DFT results

scheelite-type NaIO4 in I41/a by revPBE -> high-frequency dielectric constant ε_∞ 2.79
schafarzikite (FeSb₂O₄) by r2SCAN+U -> ΔE_f -1.51 eV/atom
half-Heusler yttrium platinum antimonide, on the r2SCAN structure by r2SCANh -> calculated band-gap energy 0.87 eV; vs observed: band gap = 0.16 eV (high-temperature resistivity)
NaCl-type thorium nitride by LAK -> length of lattice vector a 5.219 Å; vs observed: a = 5.16 Å
L21 Ni₂NbAl by vdW-DF-cx -> ΔE_f -0.45 eV/atom
orthorhombic iron ditelluride by optB88-vdW -> average volume per atom 21.6 Å³/atom; vs observed: volume = 21.44 Å³/atom (diffraction)
CdSb-type zinc monoarsenide by DFT (r2SCAN) -> length of lattice vector a 5.676 Å, unit cell dimension b 7.240 Å, lattice parameter c 7.563 Å; vs observed: a = 5.673, b = 7.275, c = 7.557 Å (300 K, diffraction, on the paper's own axes)
B1 potassium fluoride by DFT (r2SCAN) -> B_0 35 GPa; vs observed: bulk modulus = 31.8 GPa (adiabatic)